At the PET-MAD-S 1.6 (machine-learned potential) level, Cu2ZnGeTe4 (Ama2, no. 40) (+0.75% uniaxial strain parallel to [010]) shows a V/N of 27.4 Å3/atom. At the DFT (PBEsol) level, In2O3 (Pbca) shows a softest optical mode frequency at q = 0 (negative if unstable) of 58.81 cm-1. At the r2SCAN meta-GGA level, Pd5SnAs2 (Immm, no. 71) shows a formation enthalpy of -0.38 eV per atom. According to DFT (PBEsol), NiO (Fm-3m) (+0.8% biaxial strain in the (001) plane) (remark: not the ground state) has a mean density of states in a window of roughly ±0.2 eV centred on E_F of 0.883 states/eV per atom, an avg. Fermi velocity v_F of 3.598 10⁵ m/s, a spin polarization around the Fermi energy of -20.75 % and a largest local magnetic moment (spin contribution) of 0.950 μB. Experimentally, unstrained NiO (rock salt, Fm-3m) has an ordered moment of 2 μB (for Ni). At the r2SCAN meta-GGA level, Pb5Se4Te (I4/mmm, no. 139) shows a V/N of 30.6 Å3/atom. At the r2SCAN+rVV10 level, TaCo5Zn4 (P4/mmm, no. 123) shows a total magnetic moment per atom of 0.62 Bohr magnetons per atom. According to rev-vdW-DF2, AgAuI4 (C2/m, no. 12) has a formation enthalpy of -0.34 eV per atom. At the r2SCAN+D3(BJ) level, C3S8 (P-1, no. 2) shows a calculated smallest valence-to-conduction band gap at the same k-point of 1.792 eV. According to DFT-LDA, Ca5Cd4Sn (P4/mmm, no. 123) (using the Ca5In4Sn cell parameters) has a calculated band gap of 0.00 eV. According to BLYP, B2 CoGa (Pm-3m, no. 221) (+2.4% uniaxial strain parallel to [001]) has a V/N of 12.5 Å3/atom. Measurements on unstrained CoGa (Pm-3m) find a volume of 11.98 Å³/atom (diffraction). According to HSE06 hybrid DFT, Ir6Pt (C2/m, no. 12) has a mean density of states in a window of roughly ±0.2 eV centred on E_F of 0.678 states/eV per atom, a Voigt–Reuss–Hill shear modulus of 227.7 GPa, a Hill Young's modulus E_H of 569.1 GPa, a VRH Poisson's ratio of 0.250, a longitudinal sound velocity v_l (polycrystalline) of 5.492 km/s and a transverse acoustic velocity v_T in polycrystalline form of 3.172 km/s. According to DFT (PBEsol), CaCd2P2 (P-3m1, no. 164) has a calculated band gap of 0.89 eV. Experiment gives it a band gap of 1.58 eV (powder, photoluminescence). At the OFR2 level, SrNi2Ga2 (P4/nmm) (remark: doubtful: it includes the strain energy of another functional's geometry) shows an E − E(I4/mmm) of 6.91 meV/atom. According to BLYP, Cs2RuF6 (P-3m1, no. 164) has a total magnetic moment per atom of 0.22 Bohr magnetons per atom. At the PET-MAD-S 1.6+D3(BJ) (machine-learned potential) level, cinnabar-type HgSe (external pressure of 0.5 GPa) shows a softest optical mode frequency at q = 0 (negative if unstable) of 32.77 cm-1. According to HSE06 hybrid DFT, AgCu2Bi4 (R-3m, no. 166) has a mean density of states in a window of roughly ±0.2 eV centred on E_F of 0.388 states/eV per atom. According to PET-MAD-S 1.6 (machine-learned potential), Ba5AuZn4 (P4/mmm, no. 123) (remark: without LO-TO splitting) has a highest optical phonon frequency at Γ of 111 cm-1. According to CHGNet 0.3.0 (machine-learned potential), MoMnFeZn (F-43m) (-3% biaxial strain in the (001) plane) has a strain energy per atom of 3.819 meV/atom and an avg. in-plane stress (+ = tension) of -0.673 GPa. At the HSE06 hybrid DFT level, MnWB (P4/mbm, no. 127) shows a calculated band gap of 0.00 eV. At the DFT (PBEsol) level, Rh10SnGe5 (Pm, no. 6) ((001) in-plane biaxial strain of +1.5%) shows a V/N of 14.3 Å3/atom. According to MN15-L, Mn4HgGaC2 (P-6m2) (no spin) has a mean density of states in a window of roughly ±0.2 eV centred on E_F of 1.306 states/eV per atom. According to DFT-LDA, MnPd2PtNi4 (P4/mmm, no. 123) has a C13 of 180.3 GPa, a C33 of 265.7 GPa, a C44 of 125.2 GPa, a largest local magnetic moment (spin contribution) of 3.150 μB, a MAE per atom (> 0 for easy axis) of -0.009 meV/atom and a K_u of -0.127 MJ/m³. At the MACE-MPA-0 (machine-learned potential) level, Sr2AuHg3 (Imm2, no. 44) shows a formation enthalpy of -0.55 eV per atom. According to DFT (PBEsol), α-WO3 (P4/ncc, no. 130) (+2.4% uniaxial strain parallel to [100]) (remark: doubtful) has an effective mass of electrons of 0.24 mₑ. Experiment gives unstrained WO3 (P21/c) an electron mass of 0.9 m_e (298 K, approximate value).